Relaxed structures from a DFT study of interstitial As in Dy2O3 (Ia-3)

They can include metastable forms and reference structures, such as a clean host or a free molecule. Learned potentials proposed many of the starting structures, and made any amorphous part.

A periodic cell (AsDy32O48, charge -3), relaxed in r2SCAN with forces of up to 0.24 eV/Å left:
81
Lattice="0 0 -10.5989 0 10.5989 0 10.5989 0 0" pbc="T T T"
Dy 0.075 5.34 -10.573
Dy 5.38 5.268 -10.585
Dy 8.078 7.662 -10.556
Dy 2.749 2.988 -10.506
Dy 0.177 0.122 -10.366
O 4.027 1.361 -9.663
O 1.599 6.635 -9.574
O 6.891 3.915 -9.547
O 9.248 9.296 -9.525
O 4.453 8.928 -9.396
O 6.795 0.904 -9.318
O 6.462 6.775 -9.251
O 1.639 9.344 -9.294
O 9.454 1.714 -9.226
O 1.093 3.874 -9.223
O 3.998 4.288 -9.088
O 9.34 6.407 -9.056
Dy 5.542 2.513 -8.207
Dy 0.125 8.106 -8.213
Dy 3.405 10.457 -8.122
Dy 2.377 5.319 -7.94
Dy 7.643 5.354 -7.943
Dy 8.305 0.182 -7.778
Dy 10.482 2.874 -7.654
Dy 5.407 7.892 -7.616
As 1.141 0.629 -7.383
O 4.145 1.497 -6.753
O 3.961 6.367 -6.779
O 6.775 9.393 -6.849
O 6.806 1.472 -6.747
O 6.277 4.03 -6.734
O 9.179 4.394 -6.698
O 1.123 6.835 -6.643
O 9.511 9.052 -6.548
O 4.014 9.197 -6.377
O 1.502 3.964 -6.338
O 6.828 6.663 -6.306
O 9.289 1.514 -6.104
Dy 5.548 0.17 -5.471
Dy 2.66 2.285 -5.359
Dy 7.827 2.938 -5.401
Dy 5.304 5.323 -5.296
Dy 2.718 7.708 -5.316
Dy 7.97 8.242 -5.266
Dy 0.042 5.315 -5.244
Dy 10.526 0.008 -5.134
O 3.805 3.921 -4.278
O 9.158 6.66 -4.2
O 1.551 9.235 -4.191
O 6.884 1.415 -4.071
O 3.992 1.072 -3.876
O 1.121 1.504 -3.895
O 9.641 3.827 -3.878
O 4.284 6.831 -3.935
O 6.41 9.162 -3.945
O 6.671 4.281 -3.789
O 1.443 6.366 -3.773
O 9.252 9.473 -3.703
Dy 5.32 2.632 -2.996
Dy 0.076 7.959 -2.937
Dy 2.387 0.024 -2.652
Dy 3.045 5.276 -2.659
Dy 8.348 5.273 -2.652
Dy 7.697 0.003 -2.621
Dy 5.405 7.934 -2.359
Dy 0.074 2.668 -2.282
O 4.011 9.504 -1.602
O 9.339 1.051 -1.465
O 1.453 4.274 -1.464
O 6.766 6.344 -1.48
O 6.368 1.484 -1.414
O 4.311 3.78 -1.355
O 1.103 9.162 -1.379
O 9.621 6.806 -1.344
O 3.929 6.598 -1.109
O 6.908 9.186 -1.092
O 1.611 1.406 -1.019
O 9.18 3.954 -1.041
Dy 7.976 2.312 -0.065
Dy 2.736 8.213 -0.12
Dy 5.423 10.561 -0.107

A periodic cell (AsDy32O48, atomic moments summing to 0.7 μB), relaxed in r2SCAN with forces of up to 0.12 eV/Å left:
81
Lattice="0 0 -10.5989 0 10.5989 0 10.5989 0 0" pbc="T T T"
Dy 5.339 0.041 -10.584
Dy 7.941 2.377 -10.596
Dy 5.265 5.311 -10.57
Dy 0.022 5.352 -10.592
Dy 2.68 3.04 -10.537
Dy 7.856 7.502 -10.539
Dy 2.65 8.346 -10.545
As 1.178 0.527 -9.962
O 3.977 1.469 -9.572
O 6.789 3.963 -9.545
O 1.489 6.708 -9.543
O 9.016 9.14 -9.491
O 1.049 3.896 -9.222
O 6.298 6.769 -9.176
O 4.304 9.151 -9.214
O 6.681 1.049 -9.09
O 9.354 1.656 -9.14
O 3.941 4.29 -9.066
O 9.201 6.309 -9.101
O 1.449 9.38 -8.753
Dy 5.346 2.678 -8.275
Dy 10.558 7.91 -8.198
Dy 3.065 0.084 -7.929
Dy 8.312 0.05 -7.944
Dy 2.315 5.329 -7.943
Dy 7.617 5.287 -7.913
Dy 0.049 2.611 -7.664
Dy 5.312 7.986 -7.585
O 9.255 4.241 -6.8
O 3.949 6.369 -6.783
O 6.688 9.585 -6.774
O 1.409 1.049 -6.71
O 4.276 1.553 -6.647
O 6.373 3.837 -6.636
O 1.045 6.774 -6.645
O 9.543 9.109 -6.604
O 1.532 3.93 -6.356
O 9.135 1.376 -6.294
O 6.816 6.704 -6.319
O 3.838 9.249 -6.325
Dy 0.026 0.025 -5.277
Dy 5.291 0.033 -5.32
Dy 2.649 2.333 -5.276
Dy 7.983 3.009 -5.299
Dy 0.029 5.243 -5.327
Dy 5.314 5.323 -5.284
Dy 2.683 7.616 -5.327
Dy 7.942 8.31 -5.28
O 6.754 1.434 -4.302
O 9.114 6.653 -4.287
O 1.52 9.216 -4.283
O 3.813 3.966 -4.235
O 1.054 1.505 -3.897
O 9.57 3.816 -3.908
O 1.422 6.291 -3.858
O 4.28 6.835 -3.904
O 6.326 9.139 -3.926
O 3.935 1.058 -3.798
O 6.689 4.287 -3.783
O 9.257 9.569 -3.651
Dy 0.057 7.852 -3.123
Dy 5.281 2.696 -2.986
Dy 7.501 0.079 -2.742
Dy 8.291 5.323 -2.655
Dy 2.356 10.582 -2.672
Dy 3.01 5.331 -2.624
Dy 0.022 2.692 -2.292
Dy 5.306 7.966 -2.294
O 9.152 1.127 -1.594
O 1.385 4.313 -1.479
O 6.654 6.34 -1.479
O 1.082 8.967 -1.48
O 3.974 9.568 -1.495
O 6.322 1.523 -1.396
O 4.263 3.847 -1.358
O 9.55 6.949 -1.358
O 1.638 1.481 -1.168
O 9.113 3.995 -1.05
O 3.803 6.724 -1.007
O 6.954 9.269 -1.036
Dy 9.859 9.894 -0.719
